Calculated properties

TaNbSe8 (space group P422) by PET-OMat-S (machine-learned potential) => softest optical mode frequency at q = 0 (negative if unstable) 98.27 cm⁻¹
chalcopyrite-type ZnSiP2, (110) biaxial strain, ε = -0.8% by HSE => calculated VBM–CBM gap 1.92 eV [experiment: ZnSiP2 (chalcopyrite, I-42d): band gap = 2.1 eV (earlier experiments on single crystals)]
WRu8 (space group I4/mmm), sheared by +1.5% between the [001] and [110] axes by PET-OMAD-S (machine-learned potential) => strain energy per atom 2.072 meV per atom, shear component of the stress tensor 3.228 GPa
Mn4AgC2As (space group P-6m2) by HISS => total magnetic moment per atom 1.99 μB per atom
NbWCo9Cu (space group R3m) by r²SCAN => total magnetic moment per atom 0.81 μB per atom
UZn2P2O10 (space group C2/m) by GGA-PBEsol => calculated VBM–CBM gap 1.82 eV
t-HfO2, sheared by +1.5% between the [001] and [110] axes by GGA-PBEsol => calculated VBM–CBM gap 4.44 eV [experiment: HfO2 (phase not stated): band gap = 6.0 eV (gate dielectric)]
FeGe2 (space group P4_2/mnm) by SCAN+rVV10 => volume 16.0 Å³ per atom
hafnon (HfSiO4), uniaxial [001] strain of -1% by HSE => calculated VBM–CBM gap 7.25 eV [experiment: unstrained HfSiO4 (amorphous): band gap = 6.0 eV]
TiSe2 (space group Pa-3) by rev-vdW-DF2 => volume 20.8 Å³ per atom [experiment: TiSe2 (P-3m1): volume = 21.80 Å³/atom (diffraction)]
MgLaYAl (space group P4_2/mmc) by HSE03 => calculated VBM–CBM gap 0.00 eV
La5ZnPb3 (space group P6_3/mcm), (0001) biaxial strain, ε = -0.8% by r²SCAN => calculated VBM–CBM gap 0.00 eV